Simulation summary

compound, symmetry, case, functional, remark, top optical phonon [cm⁻¹], observed
In3AlN3As, Pm, -, r2SCAN meta-GGA, without LO-TO splitting, 647, -
MgSnS2, P3m1, -, SevenNet-l3i5 (machine-learned potential), without LO-TO splitting, 306, -
KAl2BiO6, R3, 8 GPa, r2SCAN meta-GGA, without LO-TO splitting, 793, -
InGa3As3N, Pm, +1.2% uniaxial strain parallel to [001], DFT (PBEsol), without LO-TO splitting, 550, -
Ag3Pt4Zn, I4/mmm, on the lattice of Mg3Pt4Zn, r2SCAN meta-GGA, without LO-TO splitting, 223, -
VCo3Al2, P4/mmm, -2.4% uniaxial strain parallel to [001], r2SCAN meta-GGA, without LO-TO splitting, 379, -
Y6C3Se2S, C2/m, 3 GPa, r2SCAN meta-GGA, without LO-TO splitting, 475, -
CH4, I-43m, 0.5 GPa, PBEsol+D3(BJ), without LO-TO splitting, 3079, -
CaPd2Sn, R-3m, -, r2SCAN meta-GGA, without LO-TO splitting, 215, -
Al2Se5, I4/m, -, PET-OMAD-S (machine-learned potential), without LO-TO splitting, 392, -
Ga3AlPAs3, R3m, +1.2% (11-20) biaxial strain, DFT (PBEsol), without LO-TO splitting, 367, -
InAu2AsS4, P1, at 2 GPa, DFT (PBEsol), without LO-TO splitting, 360, -
Al6P2As3Sb, P-4m2, -, DFT-LDA, without LO-TO splitting, 441, -
Cu2CdTiS4, I-42m, -1.5% uniaxial strain parallel to [100], r2SCAN meta-GGA, without LO-TO splitting, 413, -
Mg3Hg2Se3Te2, Cm, -, r2SCAN meta-GGA, without LO-TO splitting, 295, -
V2W2O11, R-3m, -, rVV10, without LO-TO splitting, 1009, -
Zr2SSe3, P-1, -, r2SCAN+rVV10, without LO-TO splitting, 305, -
Cu2ZnSnSe4, I-42m, -2.4% uniaxial strain along [110], r2SCAN meta-GGA, without LO-TO splitting, 232, "unstrained Cu2ZnSnSe4 (I-4): highest zone-centre phonon = 236 cm⁻¹ (powder, Raman)"
Zn4Si, I4/m, -, HISS, without LO-TO splitting, 184, -
In2GaAsSb2, P3m1, -, SG4, without LO-TO splitting, 214, -
Sn2SiGe3, P3m1, -, r2SCAN meta-GGA, without LO-TO splitting, 357, -
In5As3Sb2, R3m, -, PET-OMAD-S (machine-learned potential), without LO-TO splitting, 212, -
RuIrGe2, Pmc21, -, SevenNet-l3i5 (machine-learned potential), without LO-TO splitting, 264, -
GaAlPSb, Pmm2, +3% (010) biaxial strain, r2SCAN meta-GGA, without LO-TO splitting, 385, -
Ni2CuAl, I4/mmm, -0.5% biaxial strain in the (001) plane, DFT (PBEsol), without LO-TO splitting, 336, -
Cs2BaMgI2Br4, I4/mmm, -, MACE-MPA-0+D3(BJ) (machine-learned potential), without LO-TO splitting, 226, -
Pt4Si, I4/m, -, DFT (PBEsol), without LO-TO splitting, 322, -
AgZn2BO4, I-42m, -, r2SCAN meta-GGA, without LO-TO splitting, 869, -
wurtz-stannite MnCu2SiS4, -, -, HSE06 hybrid DFT, without LO-TO splitting, 528, -
Ca4As2HBr, R-3m, -, PET-OMAD-S (machine-learned potential), without LO-TO splitting, 659, -
Fe7Al2, P-3m1, +3.6% (0001) biaxial strain, EAM (force field), without LO-TO splitting, 340, -
CsCd4P3, P4/mmm, -, PET-OMat-S (machine-learned potential), without LO-TO splitting, 248, -